Computed values

At the DD-r2SCANH level, cubic Ba$_{2}$GaNbO$_{6}$ (Fm$\bar{3}$m, no. 225) shows a calculated E$_{g}$^dir of 5.573 eV.
At the DFT (r2SCAN) level, dhcp Pd (+1.6% uniaxial deformation along [11$\bar{2}$0], cell otherwise fixed) shows a lowest zone-centre optic mode frequency (negative when imaginary) of 44.47 cm⁻¹.
According to rMS-RPBEl, tetragonal HfZrZnIn (I4/mmm, no. 139) (under an applied pressure of 10 GPa) has a D(E) averaged from about 0.2 eV below to about 0.2 eV above E$_{F}$ of 0.766 states/eV per atom.
According to MACE-MPA-0 (machine-learned potential), tetragonal Zr$_{5}$Ru$_{3}$ (P4/mmm, no. 123) has a c$_{44}$ of 51.16 GPa, a VRH Poisson's ratio of 0.342, a longitudinal wave speed c$_{L}$ in a polycrystal of 5.364 km s⁻¹, a transverse wave speed c$_{T}$ in a polycrystalline solid of 2.627 km s⁻¹ and a θ$_{D}$ from elastic constants of 330.3 K.
According to DFT (PBEsol), orthorhombic LaSCl (Pnma, no. 62) has an ε$_{s}$ of 19.9.
According to PET-OMat-S (machine-learned potential), InGa4PBi4 (R3m) has a heat of formation of 0.05 eV atom⁻¹.
According to hybrid DFT (HSE06), monoclinic Na$_{2}$YScSeS$_{3}$ (Pm, no. 6) has a heat of formation of -1.97 eV atom⁻¹.
At the DFT (PBEsol) level, tetragonal AgAuCaGeTe$_{4}$ (I$\bar{4}$, no. 82) (remark: without LO-TO splitting) shows a highest phonon wavenumber at q = 0 (without LO–TO splitting) of 209 cm⁻¹.
According to LC-ωPBE, tetragonal Mg$_{2}$CdZnSe$_{4}$ (I$\bar{4}$2m, no. 121) (lattice parameters set to Mg$_{2}$CdZnS$_{4}$ values) has a calculated energy band gap of 7.99 eV.
According to PET-MAD-S 1.6 (machine-learned potential), Sn2Si4GeC (Cmm2) has an incompressibility of 86 GPa.
In experiments on TaIrGe (F-43m), the band gap is 1.64 eV (cubic half-Heusler (LiAlSi-type), ceramic, 300 K, UV-vis diffuse reflectance). According to hybrid DFT (HSE06), half-Heusler TaIrGe has a calculated energy band gap of 1.65 eV.
At the SOGGA level, tetragonal Cd$_{2}$Zn$_{3}$Te$_{5}$ (I$\bar{4}$m2, no. 119) shows a lowest zone-centre optic mode frequency (negative when imaginary) of 25.23 cm⁻¹.
At the hybrid DFT (HSE06) level, monoclinic CsRb$_{2}$InBr$_{4}$ (P2/m, no. 10) shows a calculated energy band gap of 4.04 eV.
Measurements on HgF2 (Fm-3m) find a = 5.54 Å (fluorite type). At the DFT (PBEsol) level, cubic HgF$_{2}$ shows a crystal density of 9.290 g/cm3, a mean NN distance of 2.402 Å, a length of lattice vector a of 5.546 Å and a mean bond length between the Hg site and its 8 nearest neighbours of 2.402 Å.
At the DFT (PBEsol) level, ScInAl2N4 (R-3m) (at 10 GPa) shows a V/N of 9.7 Å³/atom.
When SnSSe (alloy, P-3m1) is measured, the band gap is 1.59 eV (nanostructure, diffuse reflectance). At the GLLB-SC level, orthorhombic SnSSe (I2$_{1}$2$_{1}$2$_{1}$, no. 24) (lattice parameters set to GeSSe values) shows a calculated energy band gap of 2.66 eV.
According to MACE-MPA-0 (machine-learned potential), tetragonal CaMgSe$_{2}$ (P4/mmm, no. 123) has a c$_{44}$ of 31.35 GPa, a VRH Poisson's ratio of 0.238, a longitudinal wave speed c$_{L}$ in a polycrystal of 5.069 km s⁻¹, a transverse wave speed c$_{T}$ in a polycrystalline solid of 2.973 km s⁻¹ and a θ$_{D}$ from elastic constants of 340.1 K.
At the MACE-MPA-0 (machine-learned potential) level, rhombohedral Cd$_{3}$HgSb$_{4}$As$_{3}$P (R3m, no. 160) shows a V/N of 27.3 Å³/atom.
According to DFT (r2SCAN), CsNaCdS2 (I-4m2) has a V/N of 28.1 Å³/atom.
According to MS-B86bl, tetragonal Ag$_{4}$CuAu$_{3}$Sb$_{4}$ (I$\bar{4}$2m, no. 121) has a D(E) averaged from about 0.4 eV below to about 0.4 eV above E$_{F}$ of 0.295 states/eV per atom.
According to DFT (PBEsol), cubic TaRuCoMg (F$\bar{4}$3m, no. 216) has a heat of formation of -0.23 eV atom⁻¹.
At the DFT (r2SCAN) level, rhombohedral Ta$_{2}$MoWC$_{3}$ (R3m, no. 160) shows a bulk resistivity at room temperature of 74.0 μΩ-cm.
At the DFT (PBEsol) level, tetragonal In$_{3}$SbSe$_{2}$ (I4/mmm, no. 139) (uniaxial [110] strain of +0.8%) (remark: without LO-TO splitting) shows a highest phonon wavenumber at q = 0 (without LO–TO splitting) of 153 cm⁻¹.
At the SCAN level, LuNi2B2C (I4/mmm) (+1% uniaxial strain along [001]) shows a V/N of 10.3 Å³/atom.
At the DFT (r2SCAN) level, rhombohedral C$_{2}$Si$_{3}$ (R3m, no. 160) shows a V/N of 11.8 Å³/atom.
At the DFT (r2SCAN) level, rhombohedral RbRhSe$_{2}$ (R$\bar{3}$m, no. 166) shows a calculated E$_{g}$^dir of 1.227 eV.
At the hybrid DFT (HSE06) level, tetragonal CaHfPt$_{2}$Sn (I$\bar{4}$m2, no. 119) shows a lowest zone-centre optic mode frequency (negative when imaginary) of 80.79 cm⁻¹.
According to hybrid DFT (HSE06), orthorhombic Ti$_{3}$Mo$_{3}$Si$_{4}$ (Amm2, no. 38) has a D(E) averaged from about 0.2 eV below to about 0.2 eV above E$_{F}$ of 0.512 states/eV per atom.
According to HSE06+D3(BJ), NbS2 (P63/mmc) (on the lattice of NbSe2) has a lowest zone-centre optic mode frequency (negative when imaginary) of 19.72 cm⁻¹.
At the vdW-DF-C09 level, monoclinic La$_{3}$PSeS (C2, no. 5) (remark: doubtful: it includes the strain energy of another functional's geometry) shows an energy relative to the composition-weighted average of La$_{3}$PSe$_{2}$ and La$_{3}$PS$_{2}$ in their Immm forms of 5.793 meV/atom.
According to DFT (PBEsol), cubic WMn$_{2}$Si (Fm$\bar{3}$m, no. 225) has a calculated energy band gap of 0.00 eV.
According to RPA@PBEsol, cubic ScZrRuFe (F$\bar{4}$3m, no. 216) (remark: doubtful: it includes the strain energy of another functional's geometry) has a heat of formation of -0.37 eV atom⁻¹.